DFT results

According to r²SCAN, BiMgRh2O6 (space group #146) has a calculated band gap of 0.00 eV.

According to r²SCAN, Hf2CrPd (space group #123) has an imaginary dielectric function ε_2 (interband only) at 0.5 eV of 51, an imaginary dielectric function ε_2 (interband only) at 0.75 eV of 36, an imaginary dielectric function ε_2 (interband only) at 1 eV of 30, an imaginary dielectric function ε_2 (interband only) at 1.25 eV of 26, an imaginary dielectric function ε_2 (interband only) at 1.5 eV of 24 and an imaginary dielectric function ε_2 (interband only) at 2 eV of 20.

According to r²SCAN, Cu2F5 (space group #15) has a 3d-projected electron count per Cu site in the occupied bands of 8.9, a mean energy of the filled copper 3d states measured from the valence band edge of -3.21 eV, a 2p-projected electron count per F site in the occupied bands of 5.7 and a mean energy of the filled fluorine 2p states measured from the valence band edge of -3.71 eV.

According to r²SCAN, WCrP (space group Pnma) has a phosphorus electric field gradient (V_zz) of 3.68 ×10²¹ V/m² and a η of the EFG at P of 0.25.

At the r²SCAN level, Ca2CoC4 (space group Ibam) shows an atomic volume of 13.9 Å³ per atom.

According to r²SCAN, RhPd3Sb2 (space group #72) has a 5p-projected electron count per Sb site in the occupied bands of 3.2 and an occupied Sb 5p band center relative to the Fermi level of -4.55 eV.

According to r²SCAN, Zr3Pd2Zn4 (space group #66) has an avg. Bader vol. (Zr) of 15.0 Å^3, an avg. Bader vol. (Pd) of 20.4 Å^3 and an avg. Bader vol. (Zn) of 16.0 Å^3.

At the r²SCAN shifted to the HSE06 gap level, AcMnO2S (space group #63) shows a direct absorption onset at α = 1 μm⁻¹ of 3.42 eV, a calculated absorption onset relative to the band gap of 0.16 eV, a direct absorption onset at α = 10 μm⁻¹ of 4.04 eV, an α_direct at λ = 589 nm of 0.00 per μm and an ideal PCE at 0.5 μm absorber thickness (direct transitions only) of 1.2 %.

According to r²SCAN, Ca2Pt2Si (space group #43) has an imaginary dielectric function ε_2 (interband only) at 3 eV of 7.0 and an imaginary dielectric function ε_2 (interband only) at 5 eV of 6.1.

According to r²SCAN, Ag2HgI4 (space group P-42m) has a band gap E_g neglecting spin-orbit coupling (r2SCAN) of 1.40 eV. In the lab, Ag2HgI4 (I-4) shows a band gap of 2.45 eV (nanostructure, diffuse reflectance).

At the r²SCAN+rVV10 shifted to the HSE06 gap level, NaCa2ScCl8 (space group P2/m) shows a long-wavelength refractive index of 1.71, an optical dielectric constant of 2.92, a real part of the complex refractive index at 589 nm of 1.74, a long-wavelength Δn of 0.031, an optical anisotropy Δn (589 nm) of 0.034 and an Abbe number of 37.

According to r²SCAN, Y4Ru3Cu (space group #123) has a (ρλ)_max (worst transport axis) of 16.6 ×10⁻¹⁶ Ω m².

At the r²SCAN level, CaScZrPt2 (space group #119) shows a L* of 73, a CIELAB a* of -7, a CIELAB yellow-blue coordinate b* of 11 and a CIELAB chroma C* of 13.

At the r²SCAN level, CrPdPt2 (space group #123) shows a 3d-projected electron count per Cr site in the occupied bands of 4.8, an occupied Cr 3d band center relative to the Fermi level of -2.11 eV, a 4d-projected electron count per Pd site in the occupied bands of 9.3, an occupied Pd 4d band center relative to the Fermi level of -3.15 eV, a 5d-projected electron count per Pt site in the occupied bands of 9.0 and an occupied Pt 5d band center relative to the Fermi level of -3.43 eV.

At the r²SCAN level, ZrRu6Al5 (space group #71) shows a 4d-projected electron count per Zr site in the occupied bands of 2.9, an occupied Zr 4d band center relative to the Fermi level of -2.76 eV, a 4d-projected electron count per Ru site in the occupied bands of 7.5, an occupied Ru 4d band center relative to the Fermi level of -2.08 eV, a 3p-projected electron count per Al site in the occupied bands of 2.0 and an occupied Al 3p band center relative to the Fermi level of -3.41 eV.

According to r²SCAN+rVV10, CsRbGeTe3 (space group C2/m) has a magnitude of e²qQ/h at the Rb site of 6.29 MHz, a highest Rb NQR frequency of 3.15 MHz, a germanium electric field gradient (V_zz) of -6.80 ×10²¹ V/m², a η of the EFG at Ge of 0.74, a magnitude of e²qQ/h at the Ge site of 32.2 MHz and a highest Ge NQR frequency of 5.13 MHz.

At the r²SCAN level, ZrGa2 (space group #74) (remark: metallic, and in good metals electrons carry most of the heat) shows a B/G of 1.56, a longitudinal wave speed c_L of 5.49 km s⁻¹, a v_t of 3.23 km s⁻¹, a mean acoustic wave velocity of 3.58 km s⁻¹, a Debye temperature of 411 K and a glass limit of κ_lat of 0.99 W/(m·K).

At the r²SCAN level, ZrTi5C6 (space group C2/m) shows an avg. Bader vol. (Zr) of 10.6 Å^3, an avg. Bader vol. (Ti) of 8.0 Å^3 and an avg. Bader vol. (C) of 12.9 Å^3.

According to r²SCAN, Pd2Pt3Cu (space group #15) has a minimum Pd–Cu interatomic distance of 2.68 Å, a minimum Pd–Pt interatomic distance of 2.68 Å and a nearest-neighbour spacing d(Pt–Pt) of 2.71 Å.

According to r²SCAN+rVV10, C12H16F4O4 (space group #2) has a stiffness coefficient c44 of 11.2 GPa, a stiffness coefficient c55 of 9.2 GPa, a stiffness coefficient c66 of 6.8 GPa, a stiffness coefficient c14 of -0.9 GPa, a stiffness coefficient c15 of -1.3 GPa and a stiffness coefficient c16 of -0.8 GPa.

At the r²SCAN level, Y4GaS2 (space group #63) shows a 4d-projected electron count per Y site in the occupied bands of 2.1, an occupied Y 4d band center relative to the Fermi level of -2.50 eV, a 4s-projected electron count per Ga site in the occupied bands of 1.2, an occupied Ga 4s band center relative to the Fermi level of -6.13 eV, a 4p-projected electron count per Ga site in the occupied bands of 2.6 and an occupied Ga 4p band center relative to the Fermi level of -1.55 eV.

At the r²SCAN level, LaCu3Au2 (space group #191) shows an atomic volume of 17.9 Å³ per atom.

At the r²SCAN level, YIr12B6 (space group R-3m) shows a DOS at E_F with SOC of 0.66 per eV per atom and a cohesion energy calculated with SO coupling of 6.48 eV atom⁻¹.

At the r²SCAN level, NbCuP2 (space group Pnma) shows a (ρλ)_max (worst transport axis) of 24.1 ×10⁻¹⁶ Ω m².

At the r²SCAN level, YPtIn6 (space group #123) shows an avg. Bader vol. (Y) of 21.0 Å^3, an avg. Bader vol. (Pt) of 25.0 Å^3 and an avg. Bader vol. (In) of 25.1 Å^3.

According to r²SCAN, Ca2Pt4InSi3 (space group #115) has a bulk elastic modulus of 128 GPa.

At the r²SCAN+rVV10 level, Ba6IrAu (space group #12) shows a stiffness coefficient c46 of -1.1 GPa.

According to r²SCAN, Mg2In5 (space group P4/mbm) has an avg. Bader vol. (Mg) of 7.4 Å^3 and an avg. Bader vol. (In) of 31.2 Å^3.

At the r²SCAN level, MgPdZn2 (space group #139) (remark: metallic, and in good metals electrons carry most of the heat) shows a κ_e (Wiedemann–Franz, 300 K) of 96 W/(m·K), a B/G of 2.44, a longitudinal wave speed c_L of 4.73 km s⁻¹, a v_t of 2.43 km s⁻¹, a mean acoustic wave velocity of 2.73 km s⁻¹, a Debye temperature of 331 K and a glass limit of κ_lat of 0.89 W/(m·K).

According to r²SCAN, CaPtIn3 (space group #107) has a 5d-projected electron count per Pt site in the occupied bands of 9.2, an occupied Pt 5d band center relative to the Fermi level of -3.11 eV, a 5s-projected electron count per In site in the occupied bands of 1.2, an occupied In 5s band center relative to the Fermi level of -5.62 eV, a 5p-projected electron count per In site in the occupied bands of 2.2 and an occupied In 5p band center relative to the Fermi level of -3.05 eV.

According to r²SCAN+U, Mn4O7F (space group P21) has a density of states at the Fermi energy of 0.078 per eV per atom.

At the r²SCAN level, ScNiRhPt (space group #47) shows an imaginary dielectric function ε_2 (interband only) at 0.5 eV of 28, an imaginary dielectric function ε_2 (interband only) at 0.75 eV of 35, an imaginary dielectric function ε_2 (interband only) at 1 eV of 39, an imaginary dielectric function ε_2 (interband only) at 1.25 eV of 33, an imaginary dielectric function ε_2 (interband only) at 1.5 eV of 26 and an imaginary dielectric function ε_2 (interband only) at 2 eV of 22.